When PbSnBr₂I₂ (No. 160) is calculated with GGA-PBE, the calculated widest DOS gap near the Fermi level E_F is 2.096 eV and the calculated occupied-unoccupied gap is 2.096 eV.

When the (100) face of stishovite (silica) (film thickness 4.2 Å) is calculated with vdW-DF-cx, the calculated energy gap is 4.75 eV. Experiment gives bulk SiO2 (P42/mnm) an optical gap of 8.75 eV (single crystal, 290 K, optical absorption threshold).

When a neutral Ga_Cr center in chromium gallium oxide (CrGaO₃) (No. 155) (periodic cell with 40 atoms) is calculated with GGA-PBEsol, the mean radial shift ⟨Δr⟩ of the defect's first neighbours (negative if inward) is 0.007 Å and the maximum atomic displacement in the host lattice is 0.021 Å.

We ran rVV10 on a 2D sheet of CoCrS₂Br₂ (No. 25) (layer count 1) and found that its cleavage energy is 0.34 J m-2.

When InGa₂Al₂AsSb₄ (No. 5) is calculated with PET-OMAD-S (machine-learned potential), the polycrystalline shear modulus in the Voigt-Reuss-Hill approximation is 25.70 GPa, the Young's modulus E in the Hill approximation is 65.85 GPa, the highest zone-center phonon frequency of the computed cell is 328.1 cm^-1, the mixing enthalpy with respect to Imm2 Ga₃Al₂AsSb₄ and Imm2 In₃Al₂AsSb₄ is 4.702 meV/atom, the Poisson's ratio ν_H in the Hill approximation is 0.281 and the calculated Vickers hardness (empirical relation) is 3.880 GPa.

We ran LDA on a neutral Al_Ga center in ordered Al₀.₇₅Ga₀.₂₅N (No. 221) (32-atom supercell, elemental reference states) (remark: doubtful: it includes the strain energy of another functional's geometry) and found that its formation energy E_f is -2.67 eV.

When the (110) face of AgCuAl₂ intermetallic (No. 99) (film thickness 9.9 Å) is calculated with GGA-PBE (remark: doubtful: it includes the strain energy of another functional's geometry), the surface energy σ is 0.98 J m-2.

When ordered Si₀.₅Ge₀.₂₅Sn₀.₂₅ (No. 25) is calculated with HSE, the calculated energy gap is 0.59 eV.

When the GaPN₂O(010) surface (No. 8) (film thickness 13.2 Å) is calculated with GGA-PBEsol, the average nearest-neighbor distance is 1.642 Å, the film thickness (nucleus to nucleus) is 13.52 Å and the shortest interatomic distance d_min is 1.530 Å.

When a 2D sheet of IrO₂ (iridium oxide) is calculated with HSE (remark: doubtful), the E_vac − E_F is 7.33 eV.

We ran GGA-PBEsol on the (010) surface of W3GeSi5 (Cm) (4.6 Å film) and found that its average nearest-neighbor distance is 2.510 Å, its film thickness (nucleus to nucleus) is 3.796 Å and its shortest interatomic distance d_min is 2.472 Å.

We ran GGA-PBEsol on the (100) face of potassium mercury oxide (K₂HgO₂) (No. 139) (film thickness 5.8 Å) and found that its VBM depth below vacuum is 3.08 eV.

We ran r²SCAN on ordered PdSi₀.₅Ge₀.₅ (No. 4) (remark: doubtful: it includes the strain energy of another functional's geometry) and found that its mixing enthalpy with respect to P213 PdSi and P213 PdGe is -21.77 meV/atom.

When Ca₁₂SiGe₃O₄ (No. 25) is calculated with rSCAN (remark: doubtful: it includes the strain energy of another functional's geometry), the mixing enthalpy with respect to Imma Ca₃SiO and Imma Ca₃GeO is -0.055 meV/atom.

We ran GGA-PBE on the (11-20) surface of InGaPSb (P3m1) (4.3 Å film) and found that its surface energy σ is 0.19 J m-2.

We ran GGA-PBE on TiHfTaNbO₈ (No. 2) (remark: doubtful) and found that its density of states N(E) averaged over approximately E_F ± 0.4 eV is 0.440 states/eV per atom and its electron spin polarization in an energy window around E_F is 57.03 %.

When a (11-20)-oriented slab of ordered Mg₀.₅Zn₀.₅O (parent-cubic {110} orientation, thickness of about 8 Å, with replacement of the outermost zinc by copper) is calculated with GGA-PBEsol, the electron affinity (EA) is 4.53 eV.

We ran GGA-PBEsol on vanadium tantalum niobium oxide (V₂TaNbO₈) (No. 21) and found that its density is 5.822 g/cc, its average nearest-neighbor distance is 1.971 Å, its a-axis lattice constant is 5.470 Å, its lattice constant b is 9.604 Å, its c is 5.470 Å and its average distance from Nb to its 6 nearest neighbors is 1.980 Å.

We ran MACE-MPA-0 (machine-learned potential) on a Si_In center (site 2 of 3) in In₅AlAs₄P₂ (No. 25) (1/10 substitution) and found that its substitution energy is 0.80 eV.

We ran r²SCAN+rVV10 on the (0001) face of HfNi₃ intermetallic (No. 166) (film thickness 19.0 Å) and found that its surface energy σ is 2.69 J m-2.

We ran LDA on a 2D sheet of tin zinc oxide (Sn₃ZnO₄) (No. 25) (2L) (remark: doubtful) and found that its VBM depth below vacuum is 4.92 eV.

When a neutral V_Si center (next to 6 Si, 2 Ti and 4 W) in tungsten titanium silicide (WTiSi₂) (No. 25) (periodic cell with 32 atoms) is calculated with r²SCAN, the density of states N(E) averaged over approximately E_F ± 0.4 eV is 0.461 states/eV per atom.

We ran PBE+D3(BJ) on hexagonal H₂CdO₂ (biaxially strained by -1.6% in the ordered crystal's own (0001) plane) and found that its a-axis lattice constant is 3.496 Å and its c is 4.659 Å. When unstrained H2CdO2 (CdI2 type, P-3m1) is measured, a = 3.49, c = 4.68 Å.

When the (100) face of tantalum ruthenium oxide (TaRuO₄) (No. 65) (film thickness 9.6 Å) is calculated with LDA, the density of states N(E) averaged over approximately E_F ± 0.2 eV is 0.762 states/eV per atom.

We ran GGA-PBEsol on the Nb₂Cr₂CN(110) surface (No. 99) (film thickness 8.6 Å) (remark: doubtful) and found that its average nearest-neighbor distance is 2.016 Å, its film thickness (nucleus to nucleus) is 6.846 Å and its shortest interatomic distance d_min is 1.935 Å.

We ran SevenNet-0 (machine-learned potential) on the (100) surface of YTaO4 (P21) (10.3 Å film) and found that its surface energy σ is 0.97 J m-2.

When the (010) face of Ir₃Rh intermetallic (No. 12) (film thickness 5.4 Å) is calculated with GGA-PBEsol, the surface energy σ is 3.35 J m-2.

When the (100) surface of CrCS (Pmn21) (4.3 Å film) is calculated with MACE-MPA-0 (machine-learned potential) (remark: doubtful: the cell's symmetry or starting geometry may have kept it from a lower structure), the surface energy σ is 0.89 J m-2.

When a P_Te center (site 2 of 4) in a sheet of BiSbSeTe₂ (1/8 substitution) is calculated with GGA-PBE, the substitution energy is 1.34 eV.

We ran revPBE on the (100) surface of SiGeO4 (Cmmm) (9.2 Å film) and found that its VBM depth below vacuum is 7.59 eV.

When an O_N center (site 1 of 3) in ordered Hf₀.₄Ti₀.₆N (No. 12) (1/15 substitution) is calculated with AM05, the density of states N(E) averaged over approximately E_F ± 0.4 eV is 0.384 states/eV per atom.

When a sheet of AlB5N6 (Cm) (2 layers) is calculated with HSE06@PBE (remark: doubtful), the electron affinity (EA) is 2.31 eV.